GGA-PBEsol predicts that GaAl2N3 (gallium aluminum nitride) (I4/mmm) (-0.8% biaxial strain parallel to (001)) has a calculated minimum direct band gap of 3.566 eV. Experiment gives GaAl2N3 (alloy, P63mc) a band gap of 4.87 eV (film, optical transmittance and reflectance).

DD-r2SCANH gives YAgSn2S4 (yttrium silver tin sulfide) (P2/m) a calculated minimum direct band gap of 1.431 eV.

HSE gives LiAlS2O8 (C2/m) a calculated minimum direct band gap of 8.173 eV.

HSEsol predicts that InAlPSb (P222_1) has a calculated minimum direct band gap of 0.844 eV.

GGA-PBEsol gives CsKSbH (P3m1) a calculated minimum direct band gap of 1.350 eV.

r2SCAN+D3(BJ) predicts that Mg2SnS3O (Cm) (+5.4% shear, axes [001] and [010]) has a calculated minimum direct band gap of 0.745 eV.

HSE predicts that HgSiF6 (R-3) has a calculated minimum direct band gap of 5.531 eV.

TASK gives Sr2ZnO3 (Pnma) a calculated minimum direct band gap of 4.458 eV.

HSE predicts that BeSiAs2 (Pna2_1) has a calculated minimum direct band gap of 1.764 eV.

DFT-LDA predicts that AgAlP2Se5S (P1) has a calculated minimum direct band gap of 1.270 eV.

OFR2 predicts that ScGaN2 (P2/m) has a calculated minimum direct band gap of 1.397 eV.

DD-r2SCANH gives TaAlSeCl4 (C2) (on the lattice of TaGaSeCl4) a calculated minimum direct band gap of 2.050 eV.

GW (G0W0 from r2SCAN) gives Na2Rb2SSe (P4mm) a calculated minimum direct band gap of 3.092 eV.

HSE predicts that PbAl2ZrO6 (lead aluminum zirconium oxide) (P-3m1) has a calculated minimum direct band gap of 2.352 eV.

PBEsol+U gives Ba2MgCrO6 (barium magnesium chromium oxide) (Fm-3m) a calculated minimum direct band gap of 0.677 eV.

AM05 gives half-Heusler ZrRuTe a calculated minimum direct band gap of 1.012 eV.